Simulation summary

| crystal | symmetry | system | theory | remark | result | experiment |
|---|---|---|---|---|---|---|
| GeHfTe | P4/nmm | - | r²SCAN | - | mass density 9.77 g/cm³; ΔE vs. competing phases 32 meV/atom; cohesive energy 4.90 eV atom⁻¹; density of states at the Fermi level 0.13 per eV per atom | density = 9.88 g/cm³ (tetragonal, X-ray density) |
| BiNaSn2Te4 | C2/m | - | r2SCAN+rVV10 | - | mass density 6.33 g/cm³; ΔE vs. competing phases 8 meV/atom; cohesive energy 3.03 eV atom⁻¹ | - |
| Ba3Ge3H2 | C2/m | wavelength: 633, thickness: 10 | r2SCAN+rVV10, for the best-conducting or the mean polarisation | - | ħω_p of the lowest plasmon (most conductive polarisation or polarisation average) 0.99 eV; interband onset energy (interband ε₂ = 1, best-conducting or average polarisation) 0.64 eV | - |
| AgBr4Pr | P3 | - | r2SCAN+rVV10 | - | mass density 5.87 g/cm³; ΔE vs. competing phases 39 meV/atom | - |
| uranyl metavanadate (UV2O8) | Pnma | - | r2SCAN+rVV10 | - | computed direct band gap 2.48 eV | - |
| beta-boric oxide | - | gap: HSE06, wavelength: 589, thickness: 500 | an independent-particle absorption spectrum (r2SCAN, shifted to HSE06's gap) | - | computed offset of the absorption edge above E_g 0.29 eV; refractive index at a wavelength of 589 nm 1.67; birefringence at 589 nm 0.020 | B2O3 (amorphous): refractive index = 1.485 (at 589 nm); B2O3 (hexagonal, P3121): size of the birefringence = 0.033 |
| AsBi2O8Ta | I-4 | - | r²SCAN | - | ΔE_f -1.90 eV atom⁻¹ | - |
| O6PdSr2Ti | P-62c | - | r²SCAN | - | magnetization M 0.00 μB per atom | - |
| NNaSr | P4/nmm | - | r2SCAN, of the electrons alone, at long wavelengths | - | refractive index n 2.513; birefringence 0.085 | - |
| Al4As3Ge7Si2 | P-4m2 | - | PBEsol | - | volume per atom 22.5 A^3/atom | - |
| antiperovskite Ca3OSn | - | - | r2SCAN+rVV10 | - | ΔE_f -1.85 eV atom⁻¹ | - |
| AsI2Pd2 | R3m | - | r2SCAN+rVV10 | - | volume per atom 24.5 A^3/atom | - |
| tetragonal YNbO4 | I41/a | - | r²SCAN | - | highest Γ-point phonon frequency without LO–TO splitting 801 cm-1; phonon frequency ω of the strongest Raman-active mode with 120 < ω < 400 cm⁻¹ 316 cm-1; Raman scattering efficiency of the strongest peak in the 120–400 cm⁻¹ range 235.1 10⁻⁹ per cm and steradian; total Raman scattering efficiency in the 120–400 cm⁻¹ range (excluding LO modes) 592.0 10⁻⁹ per cm and steradian; integrated intensity of the strongest Raman peak between 120 and 400 cm⁻¹ relative to the whole spectrum 18 % | YNbO4 (M fergusonite (monoclinic), C2/c): highest zone-centre phonon = 832 cm⁻¹ (Raman-active modes only, Raman spectroscopy) |
| BaCs2O2 | P-3m1 | - | r2SCAN+rVV10 | - | mass density 5.34 g/cm³; ΔE vs. competing phases 7 meV/atom; cohesive energy 3.74 eV atom⁻¹ | - |
| Cd4Sc3 | R-3 | - | r2SCAN, from the Fermi surface | - | ⟨ω_p⟩ 3.12 eV | - |
| B2K8O8 | C2/m | - | HSE06 | - | computed direct band gap 3.77 eV | - |
| RaSr3 | Pm-3m | - | PBEsol | - | magnetization M 0.00 μB per atom | - |
| BaGeNi2 | Cmcm | - | r²SCAN | - | mean interband contribution to Im ε between 800 and 2500 nm 19.9; average 700–1350 nm optical absorption per particle volume for a small spherical nanoparticle in water 5.0 μm² per μm³; average 400–700 nm optical absorption per particle volume for a small spherical nanoparticle in water 21.9 μm² per μm³ | - |
| C3Cl2Nb6P2 | P-3m1 | - | r2SCAN+rVV10 | - | mass density 6.27 g/cm³; ΔE vs. competing phases 16 meV/atom; cohesive energy 6.68 eV atom⁻¹; density of states at the Fermi level 0.39 per eV per atom | - |
| BaAgHTe | P3m1 | - | HSE06 | - | computed direct band gap 2.60 eV; mass density 6.14 g/cm³; ΔE vs. competing phases 109 meV/atom | - |
| calcia (CaO) | P63/mmc | temperature: 300, bands: hse06, carriers: holes, doping: 19 | AMSET (r2SCAN's bands fitted to HSE06's, with spin-orbit coupling) | - | S (AMSET, p = 10¹⁹ cm⁻³, T = 300 K) 277 μV K⁻¹ | - |
| layered hexagonal MgMoN2 | - | - | r²SCAN | - | volume per atom 9.7 A^3/atom | volume = 9.68 Å³/atom (298 K, diffraction) |
| barium hexafluoroplatinate(IV) (BaPtF6) | R-3 | - | r2SCAN, from the elastic constants | - | compressional wave speed in the polycrystal 3.52 km s⁻¹; polycrystalline transverse sound velocity 2.02 km s⁻¹; elastic Debye temperature 273 K | - |
| beta-digallium triselenide | Cc | - | the Wannier-Mott model (on r2SCAN's masses and permittivity) | - | Wannier-Mott exciton radius 30.1 angstrom; exciton binding energy E_b (Wannier–Mott model) 0.034 eV | - |
| AgBiTi2O6 | Cm | - | at 0 K, r2SCAN | - | largest linear electro-optic coefficient at constant strain 34.59 pm/V; n³r^S in the optimum orientation 549.3 pm/V; largest clamped electro-optic figure of merit n³r/ε with ε along the field 10.36 pm/V | - |
| LiYSb2 | P4/nmm | element: Sb | r2SCAN, with a core hole | - | average Sb 3d5/2 binding energy (core-hole method) 527.06 eV; site-to-site spread in Sb 3d5/2 binding energy (max − min) 1.04 eV | - |
| double perovskite Ba2O6SbSc | - | - | PBE | - | magnetization M 0.00 μB per atom | - |
| paraelectric LiNbO3 | R-3c | - | HSE06 | - | computed E_gap 3.99 eV | LiNbO3 (R3c): optical gap = 3.8 eV (single crystal, onset of fundamental absorption, approximate) |
| Al3O6Y | C2/m | - | r²SCAN | the crystal is unstable | −ΔE_rxn with H2O(s) 1.66 eV per molecule | - |
| LiAuSe2 | C2/c | - | r2SCAN+rVV10 | - | volume per atom 20.6 A^3/atom | - |
| IrSbSc | Pnma | - | r²SCAN | - | volume per atom 19.4 A^3/atom | - |
| KLaPdO3 | C2/m | temperature: 300 | r²SCAN | - | four-phonon (4ph) share of scattering among the phonons responsible for heat transport at 300 K from the Peierls–Boltzmann equation in r2SCAN 11 %; phonon mean free path at which the normalized cumulative κ_L reaches 0.5 (BTE with r2SCAN, T = 300 K) 32.0 nm | - |